In experiments on Li2CdSnSe4 (Pna21), the volume is 25.80 Å³/atom (293 K, diffraction). tetragonal Li2CdSnSe4 (No. 121) was studied in PBEsol, where its volume equals 26 Å³/atom.
Within PBEsol, monoclinic GaAlO3 (No. 8) (+0.8% uniaxial deformation along [001]) is found to have a volume of 10 Å³/atom.
Within rigid-ion Morse (force field), tetragonal Sr2TiSnO6 (No. 87) (+0.8% uniaxial deformation along [001]) is found to have a volume of 13 Å³/atom.
tetragonal Ba2ZrSnO6 (No. 123) (-1% uniaxial deformation along [001]) was studied in rigid-ion Morse (force field), where its volume equals 14 Å³/atom.